crystal  space group  case  measured  method  remark  formation energy [eV per atom]
Pd4Se3O  I-42m, #121  -  -  DFT-PBEsol  -  -0.26
NbP (niobium monophosphide)  I4_1md, #109  -  -  DFT-PBE  doubtful: it includes the strain energy of another functional's geometry  -1.03
khatyrkite (Al2Cu)  -  -  formation enthalpy -9.75 kcal/mol (298 K)  DFT-PBEsol  -  -0.18
Al3BN4  -  2D slab  -  revPBE  -  -0.76
In2PAs  R-3m, #166  -  -  DFT (LDA)  doubtful: it includes the strain energy of another functional's geometry  -0.07
PtAgCu2  Pmm2, #25  -  -  DFT-PBEsol  -  0.00
ZrSSe  P3m1, #156  2D slab, 1L  -  PBE+D3(BJ)  -  -1.40
HfV3Si4Ge4  C222, #21  -  -  LAK  doubtful: it includes the strain energy of another functional's geometry  -0.12
PtSSe  P2_1/m, #11  2D slab, 1L  -  PBE+D3(BJ)  -  -0.27
Cs4As3Cl3  Cm, #8  -  -  SCAN  doubtful: it includes the strain energy of another functional's geometry  -1.25
NiAs-type chromium monoantimonide  P6_3/mmc, #194  -  formation enthalpy -6 kJ/mol (give or take 0.028, at 298 K, by direct synthesis calorimetry)  DFT-PBEsol  -  0.15
InGaO3  Cm, #8  -  -  PBE+D3(BJ)  doubtful: it includes the strain energy of another functional's geometry  -1.65
SnGeSe2  Pmc2_1, #26  -  -  r2SCAN+rVV10  doubtful: it includes the strain energy of another functional's geometry  -0.33
Cd2AlCr3S8  R-3m, #166  -  -  DFT-PBE  -  -0.79
Al2InP2As  Cm, #8  -  -  PBE+D3(BJ)  doubtful: it includes the strain energy of another functional's geometry  -0.39
Sc2YN3  I4/mmm, #139  -  -  PET-OMat-S (machine-learned potential)  -  -1.85
YSc4GaN6  P2/m, #10  -  -  DFT-r2SCAN  doubtful: it includes the strain energy of another functional's geometry  -1.75
Al4SbAs2P  P-42m, #111  -  -  DFT-PBEsol  doubtful: it includes the strain energy of another functional's geometry  -0.35
KSnO3  P4mm, #99  -  -  DFT-PBE  -  -1.16
Cs2Pb2BrCl5  I4/mmm  -  -  DFT (LDA)  doubtful: it includes the strain energy of another functional's geometry  -1.62
Sn2SiGeO8  Pmmm  -  -  SevenNet-0 (machine-learned potential)  -  -1.77
GeSSe  P3m1, #156  -  -  PBE+D3(BJ)  -  -0.25
K4CdAs2  R-3m, #166  -  -  PET-OMat-S (machine-learned potential)  -  -0.43
DyCoSi  Pnma, #62  -  -  DFT-PBE  -  -0.69
AgP2  P21/c  -  formation enthalpy -10.7 kcal/mol (298 K)  PBE+D3  -  -0.03
CaMg2AsN  C2/m, #12  -  -  PET-MAD-S 1.6 (machine-learned potential)  -  -0.93
rock-salt ZrN  Fm-3m  -  formation enthalpy -365.3 kJ/mol (298 K, NIST-JANAF thermochemical tables)  DFT (LDA)  doubtful: it includes the strain energy of another functional's geometry  -2.18
MgZnO2  Pmn2_1, #31  -  -  DFT-PBE  doubtful: it includes the strain energy of another functional's geometry  -2.02
Nb5Sb4  I4/m, #87  -  -  DFT-PBEsol  doubtful: it includes the strain energy of another functional's geometry  -0.34
β-aluminium hydride  -  -  formation enthalpy -7.99 kJ/mol (by differential scanning calorimetry)  AM05  -  0.00
AgTlSe  Pnma, #62  -  formation enthalpy -74.3 kJ/mol (298 K, EMF)  r2SCAN+SOC  doubtful: it includes the strain energy of another functional's geometry  -0.27
2H epsilon-gallium(II) selenide  -  -  formation enthalpy -159 kJ/mol (298 K)  DFT (LDA)  doubtful: it includes the strain energy of another functional's geometry  -0.53